| formula | space group | system | method | remark | result | experiment |
|---|---|---|---|---|---|---|
| WSTe | F-43m, cubic | on the lattice of SnSTe | HSE12 | - | DOS near EF (about ±0.4 eV) 0.569 states/eV per atom | - |
| D022 TaPd3 | I4/mmm, tetragonal | - | PBEsol | - | heat of formation -0.52 eV/atom | formation enthalpy = -144.4 kJ/mol (direct synthesis calorimetry at 1473 K) |
| Sn3SiO8 | Cmmm, orthorhombic | - | r²SCAN | without LO-TO splitting | maximum zone-center phonon frequency (no LO-TO splitting) 812 cm^-1 | - |
| Ag2ZnSnSTe3 | Cm, monoclinic | - | r²SCAN | without LO-TO splitting | maximum zone-center phonon frequency (no LO-TO splitting) 286 cm^-1 | - |
| strontium tin selenide Sr4SnSe5 | R-3m, rhombohedral | - | r²SCAN | - | frequency of the lowest Γ-point optical mode (negative values denote imaginary frequencies) 25.46 cm^-1 | - |
| WAlSeS3 | Amm2, orthorhombic | - | r²SCAN | - | crystallographic density Dx 5.376 g/cm³; mean nearest-neighbor separation 2.340 Å; length of lattice vector a 3.470 Å; unit-cell parameter b 8.293 Å; unit-cell parameter c 8.285 Å; average distance from S to its 3 nearest neighbors 2.419 Å | - |
| TaZn2Al | P4/mmm | - | PBEsol | - | incompressibility 145 GPa | - |
| ZrTaB4 | Immm | - | r²SCAN | - | heat of formation -0.88 eV/atom | - |
| Zn2Cd4SeTe5 | P3m1 | -3% biaxial strain in the (0001) plane | PBEsol | - | frequency of the lowest Γ-point optical mode (negative values denote imaginary frequencies) 18.96 cm^-1 | - |
| Nb-V-W compound NbVW | P-3m1, trigonal | +3.6% shear strain between [0001] and [1-100] | HSE06 | - | computed E_gap 0.00 eV | - |
| Ca2N2S | C2/c, monoclinic | -0.8% uniaxial strain along [010] | HSE06 | - | mean atomic volume 18.0 A^3/atom | - |
| AgBTeSe | I212121, orthorhombic | - | r²SCAN | - | highest Γ-point phonon frequency of the simulation cell 564.2 cm^-1 | - |
| Ti-Mo-W-Al compound Ti6MoW3Al2 | I4mm, tetragonal | - | PBEsol | - | longitudinal wave speed cL in a polycrystal 5.299 km/s; transverse sound velocity vt of the polycrystalline aggregate 2.676 km/s; elastic Debye temperature θD 356.8 K | - |
| niobium titanium nitride Nb4TiN5 | Amm2, orthorhombic | - | PBEsol | - | frequency of the lowest Γ-point optical mode (negative values denote imaginary frequencies) 200.6 cm^-1; electron-phonon coupling constant λ 0.208; electronic mean free path at T = 300 K 7.824 nm | - |
| Fr2PI3Br2 | Cm, monoclinic | - | r²SCAN+D3(BJ)-ATM | doubtful | CBM effective mass 0.62 m0 | - |
| yttrium scandium gallium oxide YSc2GaO | P4/mmm, tetragonal | - | PBEsol | without LO-TO splitting | maximum zone-center phonon frequency (no LO-TO splitting) 490 cm^-1 | - |
| titanium nitride | - | +2.4% biaxial strain in the (111) plane | PBEsol | - | DOS near EF (about ±0.2 eV) 0.421 states/eV per atom; ⟨vF⟩ 6.958 10⁵ m/s; unscreened plasma energy averaged over polarisation directions 7.682 eV; unscreened plasma energy in the basal plane 7.569 eV; ωp ∥ c 7.904 eV; orientation-averaged ρλ product 6.081 10⁻¹⁶ Ω m² | unstrained TiN (Fm-3m): plasma energy = 7 eV |
| LaLuPt2 | Amm2 | - | r²SCAN | - | frequency of the lowest Γ-point optical mode (negative values denote imaginary frequencies) 64.43 cm^-1 | - |
| Cu-Sn compound Cu3Sn | I4/mmm, tetragonal | - | HSE06 | doubtful | ⟨vF⟩ 11.47 10⁵ m/s | - |
| Mg3BAsO3 | P63/mmc, hexagonal | - | LMBJ | - | CBM effective mass 0.21 m0 | - |
| GaAlP2 | P-4m2 | +0.5% biaxial strain in the (001) plane | PET-OMAD-S (machine-learned potential) | - | mean atomic volume 20.4 A^3/atom | - |
| calcium scandium gold oxide Ca2ScAuO6 | Fm-3m, cubic | - | LDA | doubtful: it includes the strain energy of another functional's geometry | heat of formation -2.39 eV/atom | - |
| Mg-Zn compound MgZn4 | I4/m, tetragonal | - | BLYP | - | mean atomic volume 17.7 A^3/atom | - |
| Co2Fe3 | C2/m | +1.2% biaxial strain in the (001) plane | PET-OMat-S (machine-learned potential) | without LO-TO splitting | maximum zone-center phonon frequency (no LO-TO splitting) 273 cm^-1 | - |